Simulation summary

MgZn3O4 (space group Amm2) | HSE | calculated band gap 2.90 eV [measured: MgZn3O4 (alloy, P63mc): band gap 3.83 eV (film, optical absorption)]